Simulation summary

At the r2SCAN level, antifluorite Rb2S (Fm-3m) (uniaxial [001] strain of +2.25%) shows a density of 2.842 g/cm³, a mean distance to the nearest neighbour of 3.378 Å, a shortest distance from S to its first shell of neighbours of 3.378 Å, a longest distance from S to its first shell of neighbours of 3.378 Å and a mean transverse strain of -0.606 %. Experiment gives unstrained Rb2S (fluorite, Fm-3m) a density of 2.99 g/cm³ (X-ray). According to PBEsol, 3C-SiC ((110) in-plane biaxial strain of +4.5%) has a density of 2.982 g/cm³, a mean distance to the nearest neighbour of 1.911 Å, a shortest distance from C to its first shell of neighbours of 1.911 Å, a longest distance from C to its first shell of neighbours of 1.962 Å and a strain normal to the (110) plane of -1.059 %. Experiment gives unstrained SiC (β, F-43m) a density of 3.16 g/cm³. According to PBEsol, GaAlN2 (I-42d) has a density of 4.744 g/cm³, a mean distance to the nearest neighbour of 1.906 Å, a lattice constant a of 4.434 Å, a lattice constant c of 8.883 Å and a mean distance from the N site to its 4 nearest neighbours of 1.921 Å. At the PBEsol level, CsCl-type TaW shows a density of 18.37 g/cm³, a mean distance to the nearest neighbour of 2.777 Å, a mean distance from W to its 8 nearest neighbours of 2.777 Å and a mean distance from Ta to its 8 nearest neighbours of 2.777 Å. According to PBEsol, NiAl (P-6m2) has a density of 5.843 g/cm³, a mean distance to the nearest neighbour of 2.463 Å, a lattice constant a of 2.723 Å, a lattice constant c of 3.792 Å and a mean distance from the Ni site to its 12 nearest neighbours of 2.593 Å. Experimentally, NiAl (Pm-3m) has a density of 5.86 g/cm³. At the PBEsol level, AuCu3-type YIn3 ((001) in-plane biaxial strain of +0.5%) shows a density of 7.510 g/cm³, a mean distance to the nearest neighbour of 3.231 Å, a shortest distance from Y to its first shell of neighbours of 3.231 Å, a longest distance from Y to its first shell of neighbours of 3.244 Å and a strain normal to the (001) plane of -0.311 %. According to PBEsol, In (I4/mmm) (+1.2% uniaxial strain along [100]) has a density of 7.450 g/cm³. In the lab, unstrained In (distorted ccp, I4/mmm) shows a density of 7.31 g/cm³. According to PBEsol, fluorite-type AuGa2 (uniaxial [001] strain of +2.4%) has a density of 9.903 g/cm³, a mean distance to the nearest neighbour of 2.637 Å, a shortest distance from Ga to its first shell of neighbours of 2.637 Å, a longest distance from Ga to its first shell of neighbours of 2.637 Å and a mean transverse strain of -1.123 %. According to PBEsol, TaNbMo (I4mm) has a density of 12.25 g/cm³, a mean distance to the nearest neighbour of 2.754 Å, a lattice constant a of 3.205 Å, a lattice constant c of 9.757 Å and a mean distance from the Nb site to its 14 nearest neighbours of 2.980 Å. According to r2SCAN, Pb3SiO8 (Immm) has a density of 8.659 g/cm³, a mean distance to the nearest neighbour of 1.940 Å, a lattice constant a of 6.444 Å, a lattice constant b of 6.774 Å, a lattice constant c of 6.833 Å and a mean distance from Pb to its 6 nearest neighbours of 2.167 Å. At the PBEsol level, TiN ((110) in-plane biaxial strain of +1%) shows a density of 5.456 g/cm³, a mean distance to the nearest neighbour of 2.106 Å, a shortest distance from Ti to its first shell of neighbours of 2.106 Å, a longest distance from Ti to its first shell of neighbours of 2.123 Å and a strain normal to the (110) plane of -0.607 %. In the lab, unstrained TiN (cubic (fcc), Fm-3m) shows a density of 5.4 g/cm³. At the PBEsol level, RbYS2 (R-3m) shows a density of 3.746 g/cm³, a mean distance to the nearest neighbour of 2.877 Å, a lattice constant a of 4.018 Å, a lattice constant c of 22.68 Å and a mean distance from the Y site to its 6 nearest neighbours of 2.743 Å. As measured, it has a = 4.044 Å (X-ray diffraction). According to PBEsol, GeP3 (R-3m) has a density of 4.035 g/cm³, a mean distance to the nearest neighbour of 2.292 Å, a lattice constant a of 7.043 Å, a lattice constant c of 9.516 Å and a mean distance from the Ge site to its 6 nearest neighbours of 2.602 Å. Measurements on it find a = 7.05, c = 9.932 Å (diffraction). At the PBEsol level, Hf2TaC2N (P3m1) shows a density of 13.78 g/cm³, a mean distance to the nearest neighbour of 2.234 Å, a lattice constant a of 3.204 Å, a lattice constant c of 7.808 Å and a mean distance from the Ta site to its 6 nearest neighbours of 2.225 Å. According to r2SCAN, In3Sn (I4/mmm) has a density of 7.215 g/cm³, a mean distance to the nearest neighbour of 3.305 Å, a lattice constant a of 4.674 Å, a lattice constant c of 9.759 Å, a mean distance from In to its 12 nearest neighbours of 3.354 Å and a mean distance from Sn to its 12 nearest neighbours of 3.354 Å. At the PBEsol level, Mg4Ag4SbAs3 (P-43m) shows a density of 5.897 g/cm³, a mean distance to the nearest neighbour of 2.698 Å, a lattice constant a of 6.270 Å, a mean distance from Sb to its 4 nearest neighbours of 2.767 Å and a mean distance from As to its 4 nearest neighbours of 2.698 Å. According to PBEsol, TlInS2-III (P63/mmc) has a density of 6.818 g/cm³, a mean distance to the nearest neighbour of 2.766 Å, a lattice constant a of 3.833 Å, a lattice constant c of 14.67 Å and a shortest distance from In to another atom of 2.641 Å. When it is measured, a = 3.83, c = 14.88 Å (X-ray diffraction). According to r2SCAN, Nb2ZrCN2 (P3m1) has a density of 7.708 g/cm³, a mean distance to the nearest neighbour of 2.228 Å, a lattice constant a of 3.184 Å, a lattice constant c of 7.779 Å and a mean distance from the Nb site to its 6 nearest neighbours of 2.228 Å. According to PBEsol, WTaSi (Ima2) has a density of 14.45 g/cm³, a mean distance to the nearest neighbour of 2.547 Å, a lattice constant a of 4.989 Å, a lattice constant b of 6.016 Å, a lattice constant c of 6.018 Å and a mean distance from the W site to its 15 nearest neighbours of 2.953 Å. According to PBEsol, Ba4Se3O (Pm-3m) has a density of 5.127 g/cm³, a mean distance to the nearest neighbour of 3.191 Å, a lattice constant a of 6.381 Å, a mean distance from O to its 6 nearest neighbours of 3.191 Å and a mean distance from Se to its 6 nearest neighbours of 3.191 Å. At the PBEsol level, CdMgTe2 (R3m) shows a density of 4.814 g/cm³, a mean distance to the nearest neighbour of 2.794 Å, a lattice constant a of 4.578 Å, a lattice constant c of 22.34 Å and a mean distance from the Mg site to its 4 nearest neighbours of 2.788 Å. At the PBEsol level, NaAg3Cl4 (Pm-3m) shows a density of 4.961 g/cm³, a mean distance to the nearest neighbour of 2.734 Å, a lattice constant a of 5.468 Å, a mean distance from Ag to its 6 nearest neighbours of 2.734 Å and a mean distance from Na to its 6 nearest neighbours of 2.734 Å. At the PBEsol level, sphalerite-type CdSe ((001) in-plane biaxial strain of +1.6%) shows a density of 5.585 g/cm³, a mean distance to the nearest neighbour of 2.645 Å, a shortest distance from Cd to its first shell of neighbours of 2.645 Å, a longest distance from Cd to its first shell of neighbours of 2.645 Å and a strain normal to the (001) plane of -2.361 %. Experiment gives unstrained CdSe (sphalerite, F-43m) a density of 5.57 g/cm³. At the PBEsol level, Al2SbP (P-4m2) shows a density of 3.494 g/cm³, a mean distance to the nearest neighbour of 2.473 Å, a mean distance from P to its 4 nearest neighbours of 2.424 Å and a mean distance from Sb to its 4 nearest neighbours of 2.617 Å.